Simulation summary

Pb6S5Te (P2/m) was studied in HSE06 hybrid DFT, where its calculated VBM–CBM gap equals 0.68 eV. Within HSE06 hybrid DFT, cubic Nb3 Rh1(110) surface (Fm-3m) (4.5 Å film) is found to have a calculated VBM–CBM gap of 0.00 eV. In experiments on bulk Nb3 Rh1 (Pm-3n), the band gap is 0 eV (a metal, no gap). rhombohedral LaGaO3 (R-3c) was studied in DD-r2SCANH, where its calculated VBM–CBM gap equals 6.45 eV. In experiments on LaGaO3 (orthorhombic perovskite, Pnma), the band gap is 4.4 eV. orthorhombic Lu2 Pt1(010) surface (Pnma) (6.9 Å film) was studied in HSEsol, where its calculated VBM–CBM gap equals 0.00 eV.